- CuCo2As2O8 in P-1, antimony on the arsenic site (SbAs), 1 in 8: TM (remark: doubtful) computed widest DOS gap near the Fermi level E_F 0.740 eV, computed electronic gap between occupied and empty levels 0.348 eV
- CoPt2Cu in R-3m: PBEsol E_f -0.07 eV atom⁻¹
- Ta3NbW5 in Imm2: r²SCAN computed VBM–CBM gap 0.00 eV
- BiAt in C2/m, Te substituting for Bi (5-fold site), 1 in 12: r2SCAN+D3(BJ) computed electronic gap between occupied and empty levels 0.000 eV
- In6P5As in Pm, silicon on the phosphorus site (SiP) (site 2 of 5), 1 in 10: PBEsol energy of substitution 1.59 eV
- Ag4CuIn in P4/mmm, neutral silver-site vacancy (VAg) (12-fold site), 24-atom cell: HISS density of states within about 0.4 eV of the Fermi energy 0.256 states/eV per atom
- Cu2PtNiAl4 in P4/mmm: r²SCAN bulk modulus K 165 GPa
- Ti2AgAl3(11-20) slab in P3m1, 4.4 Å film: HSE12s (remark: doubtful: it includes the strain energy of another functional's geometry) γ_surf 1.48 J m-2
- LiBaBi in P4/nmm, neutral lithium-site vacancy (VLi), 24-atom cell, from the pure elements: vdW-DF (remark: doubtful: it includes the strain energy of another functional's geometry) formation energy E_f 1.16 eV
- In2Ga3AsSb4(100) slab in Imm2, 4.4 Å film: WC (remark: doubtful: it includes the strain energy of another functional's geometry) γ_surf 0.44 J m-2
- InGaN2 in Cm: r²SCAN computed widest DOS gap near the Fermi level E_F 0.790 eV, computed electronic gap between occupied and empty levels 0.790 eV [expt.: In0.5Ga0.5N (alloy, wurtzite, P63mc): band gap = 1.75 eV (film, 295 K, optical absorption)]
- BaRhB(101) slab in P4/nmm, 10.8 Å film: r2SCAN+SOC (remark: doubtful) density of states within about 0.2 eV of the Fermi energy 0.652 states/eV per atom
- Zn4STe2Se in Pm: PBEsol electron effective mass m* 0.11 m_e
- CuAlSTe in I212121, chlorine on the sulfur site (ClS), 1 in 8: PBEsol energy of substitution 1.37 eV
- CdSb2O6 in P-31m, arsenic on the antimony site (AsSb), 1 in 6: revTPSS energy of substitution 0.95 eV
- CrGe2 in Pnma, (001) surface, 8.2 Å film: PBEsol average nearest-neighbour interatomic distance 2.481 Å, slab thickness between the outermost nuclei 6.608 Å, minimum nearest-neighbour distance 2.469 Å
- Ir3Cu2 in R-3m: CHGNet 0.3.0 (machine-learned potential) volume per atom 13.8 Å^3/atom
- Ru3CoRh2Al6 in Cmmm, neutral ruthenium-site vacancy (VRu) (site 2 of 2), 36-atom cell, from the pure elements: SG4 (remark: doubtful: it includes the strain energy of another functional's geometry) formation energy E_f 1.97 eV
- TaW3Mo4Ru4Pt4 in Immm: SevenNet-0 (machine-learned potential) G_H 50.09 GPa, Hill Young's modulus E_H 142.1 GPa, highest zone-center phonon frequency of the computed cell 189.3 cm^-1, mixing enthalpy with respect to Pmmm WMoRuPt and Pmmm TaMoRuPt 0.286 meV per atom, Poisson's ratio (Hill) 0.418, polycrystalline longitudinal sound velocity 4.802 km/s
- CdSe in P42/mnm, (001) surface, 4.3 Å film: LDA valence band maximum below the vacuum level 6.08 eV [expt.: CdSe (P63mc): ionisation energy = 6.6 eV (photoemission threshold)]
- TiMoS2Se2 in Pm, iodine on the sulfur site (IS) (site 3 of 4), 12.5% I: rVV10 density of states within about 0.4 eV of the Fermi energy 0.481 states/eV per atom
- Ti4Co7Si6 in Im-3m: HSE06 density of states within about 0.4 eV of the Fermi energy 0.622 states/eV per atom
- Hg5S2Se2Te in I-4m2: PBEsol G_H 14.01 GPa, Hill Young's modulus E_H 38.60 GPa, elastic stiffness c11 78.71 GPa, elastic stiffness c12 33.61 GPa, elastic stiffness c13 47.06 GPa, elastic stiffness c33 60.24 GPa
- UIrSi3(100) slab in I4mm, 4.1 Å film: r²SCAN computed VBM–CBM gap 0.00 eV [expt.: bulk UIrSi3 (I4mm): band gap = 0 eV (a metal, no gap)]